First-principles data

Compound & Space group & System & Functional & Result & experimental value \\
\hline
tetragonal Ga$_2$Ba$_3$O$_5$F$_2$ & I4/mmm & - & DFT-HSE06 & calculated smallest valence-to-conduction band separation at the same k-point 3.92 eV & - \\
Heusler AlTiPd$_2$ & - & - & DFT-r2SCAN & calculated bandgap 0.00 eV & - \\
CsCrV2O7 & P2/c & - & DFT-HSE06 & calculated smallest valence-to-conduction band separation at the same k-point 3.40 eV; ρ 4.49 g/cm3; energy relative to the most stable decomposition products 44 meV per atom & - \\
cubic Fe$_2$Ta$_4$N & Fd$\bar{3}$m & - & DFT-r2SCAN & atomic volume 14.0 A^3/atom & - \\
tetragonal Ga$_4$Ti$_2$Sc & I4/mmm & - & DFT-r2SCAN & ρ 5.92 g/cm3; energy relative to the most stable decomposition products -7 meV per atom; cohesive energy of the solid 4.11 eV/atom; DOS at the Fermi level 0.49 per eV per atom & - \\
anhydrite-type sodium perchlorate & - & - & DFT-HSE06 & calculated bandgap 7.89 eV & - \\
rhombohedral manganese bismuth telluride (Bi$_2$MnTe$_4$) & R$\bar{3}$m & - & r2SCAN+rVV10 & atomic volume 31.9 A^3/atom & volume = 31.69 Å³/atom (diffraction) \\
orthorhombic Al$_2$Ba$_3$Ge$_2$ & Immm & - & RPA on RPBE's orbitals, for r2SCAN's lowest face & RPA surface energy 0.41 J/m² & - \\
orthorhombic AlNbHf$_2$ & Cmcm & (111) surface & DFT-r2SCAN & surface energy 2.20 J/m² & - \\
monazite-type lanthanum orthoarsenate & - & - & DFT-HSE06 & formation energy -2.49 eV/atom & formation enthalpy = -1556.9 kJ/mol (298 K) \\
Fe5GaAl4 & P4/mmm & - & DFT-r2SCAN & B$_0$ 141 GPa & - \\
tetragonal Au$_4$Pd$_4$Mg & I4/mmm & - & DFT-r2SCAN & shear modulus 47 GPa; Young's modulus 129 GPa & - \\